Simulation summary

compound  space group  system  theory  result  measured
ordered AlP0.5As0.5  P-4m2  +4.5% biaxial strain in the (001) plane  PBEsol  G_H 40.72 GPa; polycrystalline Young's modulus (Hill) 101.3 GPa; stiffness matrix element C11 125.3 GPa; stiffness matrix element C12 28.34 GPa; stiffness matrix element C13 51.19 GPa  -
Pb3Se2Te  P-3m1  -  PBEsol  G_H 29.01 GPa; polycrystalline Young's modulus (Hill) 73.04 GPa; stiffness matrix element C11 87.79 GPa; stiffness matrix element C12 24.81 GPa; stiffness matrix element C13 39.39 GPa  -
niobium phosphide (NbP)  P-6m2  -  PET-OMAD-S (machine-learned potential)  G_H 101.1 GPa; polycrystalline Young's modulus (Hill) 254.5 GPa; stiffness matrix element C11 241.1 GPa; stiffness matrix element C12 106.7 GPa; stiffness matrix element C13 144.8 GPa; stiffness matrix element C33 355.5 GPa  -
SrAlSiH  P3m1  -2.25% biaxial strain in the (0001) plane  PBEsol  G_H 45.33 GPa; polycrystalline Young's modulus (Hill) 109.9 GPa; stiffness matrix element C11 170.9 GPa; stiffness matrix element C12 55.62 GPa; stiffness matrix element C13 30.38 GPa  -
platinum (Pt)  Fm-3m  -  EAM (force field)  G_H 62.15 GPa; polycrystalline Young's modulus (Hill) 173.6 GPa; stiffness matrix element C11 341.9 GPa; stiffness matrix element C12 250.1 GPa; stiffness matrix element C44 76.11 GPa; ν (Hill average) 0.397  shear modulus 61 GPa (polycrystal, 291 K, pure, cast), Young's modulus 168 GPa (293 K), C11 347 GPa (cubic, single crystal, 298 K), C12 250.7 GPa (single crystal, 300 K), C44 76.5 GPa (fcc), Poisson's ratio 0.39 (298 K)
ordered Sc0.5Al0.5N  R3m  -  PBEsol  G_H 56.15 GPa; polycrystalline Young's modulus (Hill) 151.4 GPa; stiffness matrix element C11 276.2 GPa; stiffness matrix element C12 109.7 GPa; stiffness matrix element C13 98.33 GPa  -
rock-salt potassium bromide  -  -  PBEsol  G_H 8.32 GPa; polycrystalline Young's modulus (Hill) 21.29 GPa; stiffness matrix element C11 38.56 GPa; stiffness matrix element C12 4.79 GPa; stiffness matrix element C44 4.96 GPa  shear modulus 7.94 GPa (rock salt, 293 K, Hill average of single-crystal constants, resonance), Young's modulus 26.9 GPa (cubic, single crystal), C11 34.6 GPa (adiabatic), C12 5.8 GPa (adiabatic), C44 5.07 GPa (NaCl structure, single crystal, 298 K, adiabatic, ultrasonic)
magnesium antimonide (Mg3Sb2)  P-3m1  at 3 GPa  PBEsol  G_H 22.37 GPa; polycrystalline Young's modulus (Hill) 59.41 GPa; stiffness matrix element C11 88.29 GPa; stiffness matrix element C12 51.94 GPa; stiffness matrix element C13 35.39 GPa; stiffness matrix element C33 95.62 GPa  Mg3Sb2 (P-3m1) at ambient pressure: shear modulus 15.7 GPa (resonant ultrasound spectroscopy), Young's modulus 41 GPa (approximate value)
3C-silicon carbide  -  at 8 GPa  PBEsol  G_H 193.3 GPa; polycrystalline Young's modulus (Hill) 461.9 GPa; stiffness matrix element C11 421.0 GPa; stiffness matrix element C12 168.1 GPa; stiffness matrix element C44 256.9 GPa  SiC (3C, F-43m) at ambient pressure: C11 399 GPa (Brillouin spectroscopy); SiC (F-43m) at ambient pressure: Young's modulus 450 GPa (polycrystal, CVD, average of commercial grades); SiC (zinc blende (3C, beta), F-43m) at ambient pressure: shear modulus 192 GPa (quoted earlier experiment), C12 142 GPa (quoted earlier experiment); SiC (β, F-43m) at ambient pressure: C44 256 GPa (single crystal, 298 K)
Mo2Al3  I4/mmm  -  PET-OMat-S (machine-learned potential)  G_H 69.19 GPa; polycrystalline Young's modulus (Hill) 178.4 GPa; stiffness matrix element C11 191.1 GPa; stiffness matrix element C12 128.4 GPa; stiffness matrix element C13 91.30 GPa; stiffness matrix element C33 266.9 GPa  -
CuAu-ordered In0.5Ga0.5Sb  -  -  PET-OMAD-S (machine-learned potential)  G_H 22.58 GPa; polycrystalline Young's modulus (Hill) 57.50 GPa; highest zone-center phonon frequency of the computed cell 198.8 cm^-1; alloy formation enthalpy from the F-43m parent compounds GaSb and InSb 14.14 meV per atom; ν (Hill average) 0.273; longitudinal sound velocity v_l (polycrystalline) 3.583 km s⁻¹  -
BaPd  Cmcm  -  PBEsol  G_H 14.92 GPa; polycrystalline Young's modulus (Hill) 39.25 GPa; ν (Hill average) 0.315; longitudinal sound velocity v_l (polycrystalline) 2.809 km s⁻¹; polycrystalline transverse sound velocity 1.459 km s⁻¹; Θ_D (elastic) 158.4 K  -
thallium chloride (TlCl)  Fm-3m  on the lattice of CsCl  PBEsol  G_H 2.00 GPa; polycrystalline Young's modulus (Hill) 5.15 GPa; stiffness matrix element C11 4.25 GPa; stiffness matrix element C12 3.95 GPa; stiffness matrix element C44 5.95 GPa  unstrained TlCl (Pm-3m): shear modulus 9 GPa, Young's modulus 24 GPa
MgZn2S2Se  I-4m2  -  PET-OMat-S (machine-learned potential)  G_H 26.03 GPa; polycrystalline Young's modulus (Hill) 68.16 GPa; stiffness matrix element C11 103.3 GPa; stiffness matrix element C12 27.24 GPa; stiffness matrix element C13 48.31 GPa; stiffness matrix element C33 80.87 GPa  -
alpha-calcium  -  -  PET-MAD-S 1.6 (machine-learned potential)  G_H 10.81 GPa; polycrystalline Young's modulus (Hill) 26.94 GPa; stiffness matrix element C11 23.94 GPa; stiffness matrix element C12 14.57 GPa; stiffness matrix element C44 18.72 GPa; ν (Hill average) 0.246  shear modulus 7.35 GPa, Young's modulus 20 GPa (fcc), C11 22.8 GPa (single crystal), C12 18.22 GPa (inelastic neutron scattering), C44 14 GPa (single crystal), Poisson's ratio 0.31 (polycrystal, 295 K)
erlichmanite (osmium disulfide)  -  -  PBEsol  G_H 148.6 GPa; polycrystalline Young's modulus (Hill) 364.2 GPa; stiffness matrix element C11 499.0 GPa; stiffness matrix element C12 82.65 GPa; stiffness matrix element C44 118.2 GPa; ν (Hill average) 0.226  -
ordered YAs0.5P0.5  P4/mmm  -  PBEsol  G_H 58.62 GPa; polycrystalline Young's modulus (Hill) 143.6 GPa; highest zone-center phonon frequency of the computed cell 255.1 cm^-1; alloy formation enthalpy from the Fm-3m parent compounds YAs and YP 9.637 meV per atom; ν (Hill average) 0.225; longitudinal sound velocity v_l (polycrystalline) 5.661 km s⁻¹  -
ilmenite CdTiO3  R-3  -  PBEsol  G_H 52.72 GPa; polycrystalline Young's modulus (Hill) 143.1 GPa; stiffness matrix element C11 289.8 GPa; stiffness matrix element C12 156.2 GPa; stiffness matrix element C13 108.5 GPa  CdTiO3 (perovskite, Pnma): shear modulus 98 GPa (isotropic aggregate)
barium carbonate (BaCO3)  R3m  +3% uniaxial strain along [0001]  PBEsol  G_H 23.89 GPa; polycrystalline Young's modulus (Hill) 61.59 GPa; stiffness matrix element C11 119.9 GPa; stiffness matrix element C12 43.47 GPa; stiffness matrix element C13 34.32 GPa  -
wurtzite indium nitride  P6_3mc  -  PBEsol  G_H 53.77 GPa; polycrystalline Young's modulus (Hill) 142.5 GPa; stiffness matrix element C11 214.7 GPa; stiffness matrix element C12 107.1 GPa; stiffness matrix element C13 89.12 GPa; stiffness matrix element C33 222.3 GPa  C12 104 GPa (wurtzite, 300 K); InN (P63mc): C11 225 GPa (film, grazing-incidence inelastic x-ray scattering), C13 108 GPa (film, grazing-incidence inelastic x-ray scattering), C33 265 GPa (film, grazing-incidence inelastic x-ray scattering)
ordered CdTe0.75S0.25  Cm  -  PET-OMAD-S (machine-learned potential)  G_H 13.49 GPa; polycrystalline Young's modulus (Hill) 36.67 GPa; highest zone-center phonon frequency of the computed cell 245.7 cm^-1; alloy formation enthalpy from the P63mc parent compounds CdS and CdTe 28.88 meV per atom; ν (Hill average) 0.359; longitudinal sound velocity v_l (polycrystalline) 3.291 km s⁻¹  -
ordered Sn0.125Si0.875  P3m1  -  PET-OMAD-S (machine-learned potential)  G_H 40.10 GPa; polycrystalline Young's modulus (Hill) 103.0 GPa; stiffness matrix element C11 136.9 GPa; stiffness matrix element C12 54.71 GPa; stiffness matrix element C13 40.81 GPa; stiffness matrix element C33 168.7 GPa  -
ordered CuI0.25Cl0.75  P-43m  -  PET-OMAD-S (machine-learned potential)  G_H 11.86 GPa; polycrystalline Young's modulus (Hill) 33.28 GPa; highest zone-center phonon frequency of the computed cell 234.7 cm^-1; alloy formation enthalpy from the F-43m parent compounds CuI and CuCl 15.97 meV per atom; ν (Hill average) 0.404; longitudinal sound velocity v_l (polycrystalline) 3.833 km s⁻¹  -
frankdicksonite (barium fluoride)  -  -  PET-OMAD-S (machine-learned potential)  G_H 22.17 GPa; polycrystalline Young's modulus (Hill) 59.57 GPa; stiffness matrix element C11 91.61 GPa; stiffness matrix element C12 49.42 GPa; stiffness matrix element C44 22.91 GPa; ν (Hill average) 0.344  shear modulus 25.2 GPa (295 K, Hill average of single-crystal elastic constants), Young's modulus 65.8 GPa, C11 92 GPa (298 K, adiabatic), C12 41.8 GPa (single crystal, 298 K), C44 25.3 GPa (293 K), Poisson's ratio 0.31 (cubic, 293 K, polycrystal average from single-crystal data)